First-principles data

compound & space group & system & theory & result & expt. \\
\hline
Re2Al & I4/mmm & - & MS0 & volume 14.0 Å^3/atom & - \\
Pt$_{2}$ScZn & I4/mmm, No. 139 & -2.25% uniaxial strain along [100] & DFT-HSE06 & volume 15.6 Å^3/atom & - \\
AlCoIrTi & Pmmm, No. 47 & on the lattice of TiCoNiAl & PBEsol+SOC & net magnetic moment μ 0.17 μB per atom & - \\
alpha-SnS & Pnma & +2% uniaxial strain along [001] & DFT-r2SCAN & cell length a 11.33 angstrom; lattice parameter b 3.930 angstrom; cell length c 4.641 angstrom; volumetric mass density 4.844 g/cm3; mean nearest-neighbour (NN) spacing 2.634 angstrom; minimum distance from S to its nearest neighbors 2.634 angstrom & SnS (Pnma): a = 11.32, b = 4.05, c = 4.242 Å (diffraction, on the paper's own axes); unstrained SnS (orthorhombic, Pnma): density = 5.2 g/cm³ \\
Ca$_{2}$IO$_{6}$Tl & R3, No. 146 & - & r2SCAN+D3(BJ) & formation energy per atom -1.78 eV per atom & - \\
thoreaulite (O$_{6}$SnTa$_{2}$) & - & - & PET-OMAD-S (machine-learned potential) & lowest zone-centre optic mode frequency (negative when imaginary) 61.53 cm⁻¹ & - \\
F$_{6}$Li$_{2}$Pb & P-31m, No. 162 & - & DFT (LDA) & volume 10.8 Å^3/atom & - \\
AuBrRb$_{2}$ & Fm-3m, No. 225 & - & vdW-DF3-opt2 & theoretical bandgap 3.10 eV & - \\